DFT results

Q: What does LDA give for Mo2S3Se [No. 156]?
A: The mean atomic volume is 17.6 A^3/atom.

Q: What does GGA-PBE give for Ba3HfTi2O9 [No. 38] (under uniaxial strain of +2% in the [001] direction)?
A: The mean atomic volume is 13.9 A^3/atom.

Q: What does PBE+U give for NaMn4V3O12 [No. 204]?
A: The mean atomic volume is 10.5 A^3/atom.

Q: What does RPBE give for InN?
A: The mean atomic volume is 16.9 A^3/atom.
As measured, it has a volume of 15.39 Å³/atom (diffraction).

Task: estimate the GGA-PBEsol result for AgAu7O4 [P2/m].
Answer: mean atomic volume 17.1 A^3/atom

Task: estimate the LDA result for ZnHgSTe [No. 25].
Answer: mean atomic volume 25.8 A^3/atom

Task: estimate the GGA-PBE result for Hf3NbO8 [No. 25].
Answer: mean atomic volume 11.1 A^3/atom

Q: What does GGA-PBEsol give for As [Pm-3m]?
A: The mean atomic volume is 19.5 A^3/atom.
Experiment gives As (R-3m) a volume of 21.53 Å³/atom (diffraction).

Task: estimate the PET-OMAD-S (machine-learned potential) result for SrCaZrTiO6 [No. 112] (under uniaxial strain of +1% in the [001] direction).
Answer: mean atomic volume 12.4 A^3/atom

Task: estimate the GGA-PBEsol result for WMo [No. 67] (+3% (100) biaxial strain).
Answer: mean atomic volume 16.2 A^3/atom

Task: estimate the r2SCAN+D3(BJ)-ATM result for Hf3TiN4 [No. 65].
Answer: mean atomic volume 11.1 A^3/atom

Q: What does LDA give for Hg7SeSTe5 [No. 8]?
A: The mean atomic volume is 31.4 A^3/atom.

Task: estimate the LDA result for LaIn2Bi2As [No. 187] (at 1 GPa).
Answer: mean atomic volume 36.3 A^3/atom

Q: What does GGA-PBE give for TiNbO4 [No. 119]?
A: The mean atomic volume is 12.6 A^3/atom.

Task: estimate the GGA-PBEsol result for Hf4TiC2N3 [No. 160].
Answer: mean atomic volume 11.4 A^3/atom

Q: What does GGA-PBE give for La3AgGeS7 [P63]?
A: The mean atomic volume is 23.4 A^3/atom.